Bi3S3Se [#11]; PBEsol+D3(BJ); calculated electronic band gap 0.00 eV
Ag14InSn [#123], neutral missing Ag atom (site 5 of 5), periodic cell with 32 atoms; PBEsol; DOS within ~0.4 eV of EF 0.287 states/eV per atom
wolframite-type O4ScTa [#13], Re-for-Sc substitution, 1 of 4 replaced; DD-r2SCANH; calculated largest energy gap near the Fermi level 2.054 eV; calculated HOMO-LUMO gap 1.836 eV; net spin magnetization integrated over the cell 2 μ_B; largest atomic spin magnetic moment 1.816 μ_B
AgCu4Ge3La2 [#115]; r²SCAN; DOS within ~0.4 eV of EF 0.393 states/eV per atom
Al4CuIr2 [#166]; MACE-MPA-0 (machine-learned potential); lowest ω_opt(Γ) (< 0 if imaginary) 64.24 1/cm
Ca3OSi [#74], Hf-for-Ca substitution (10-fold site), 1 of 18 replaced; HISS (remark: doubtful); net spin magnetization integrated over the cell 0.250 μ_B; largest atomic spin magnetic moment 0.141 μ_B
BiO8SbV2 [#82]; PET-MAD-S 1.6 (machine-learned potential); maximum zone-centre vibrational frequency of the computational cell 772.6 1/cm
LaRu2Si2Sr [#99], neutral missing La atom, relative to the pure elements, supercell of 24 atoms; PBEsol; energy of formation 2.78 eV
LaP5 [#11], Ba-for-La substitution, with 25% barium; HSE06 (remark: doubtful: the result may owe much to the strain of another method's geometry); calculated largest energy gap near the Fermi level 0.281 eV; calculated HOMO-LUMO gap 0.000 eV
La2MgPt3Zn4 [#115], neutral Zn interstitial, relative to the pure elements, supercell of 30 atoms; r2SCAN+SOC (remark: doubtful: it includes the strain energy of another functional's geometry); energy of formation 0.86 eV
Al8Cu4Yb [#71], neutral missing Al atom (14-fold site), relative to the pure elements, supercell of 26 atoms; HSE06 (remark: doubtful: it includes the strain energy of another functional's geometry); energy of formation 1.11 eV
Ge3Mg4Sr [#123], neutral missing Ge atom (8-fold site), periodic cell with 32 atoms; r²SCAN; DOS within ~0.4 eV of EF 0.223 states/eV per atom
S4TeZn5 [#82]; HSE06; atomic volume 21.5 Å³/atom
Fe4MoV5(110) slab [#123], 8.2 Å slab; vdW-DF2 (remark: doubtful); calculated electronic band gap 0.00 eV
AsAuC2Mn4 [#187], Re-for-Mn substitution (site 1 of 2), 1 of 16 replaced; r2SCAN+rVV10; DOS within ~0.4 eV of EF 0.429 states/eV per atom; spin polarization near the Fermi level -18.05 %; net spin magnetization integrated over the cell 39.66 μ_B; largest atomic spin magnetic moment 2.925 μ_B
LaYSbBi [R3m], Zr substituting for La, 14.3% Zr; r²SCAN; DOS within ~0.4 eV of EF 0.170 states/eV per atom
NaCl-type MgTe; HSE06; atomic volume 26.1 Å³/atom; vs expt.: MgTe (P63mc): volume 33.00 Å³/atom (diffraction)
Ca2HfO6Pb(010) slab [#14], 8.7 Å slab; r2SCAN+rVV10 (remark: doubtful: it includes the strain energy of another functional's geometry); surface energy γ 1.51 J m⁻²
Pd5V4, (001) thin film, thickness ≈ 7 Å; PBEsol; length of lattice vector a 8.197 Å; ⟨dNN⟩ 2.509 Å; thickness d from the bottommost to the topmost atom 5.658 Å
Be2Hf(11-20) slab [#191], 11.3 Å slab; r2SCAN+SOC; workfunction 4.33 eV
LaMn4Se8 [#166], neutral missing Se atom (site 1 of 2), periodic cell with 26 atoms; r²SCAN; DOS within ~0.4 eV of EF 0.364 states/eV per atom; spin polarization near the Fermi level 99.44 %; net spin magnetization integrated over the cell 32 μ_B; largest atomic spin magnetic moment 4.382 μ_B
NiRu2Sc3(110) slab [#123], 4.5 Å slab; r²SCAN; ⟨dNN⟩ 2.575 Å; film thickness (nucleus to nucleus) 2.359 Å; shortest interatomic contact 2.540 Å
GaO(010) slab [#71], 9.9 Å slab; HSE06; calculated Eg^dir 3.155 eV
La2TiN2TeS [I4mm]; SevenNet-l3i5 (machine-learned potential); excess enthalpy over a mechanical mixture of I4/mmm La2TiN2S2 and I4/mmm La2TiN2Te2 2.206 meV/atom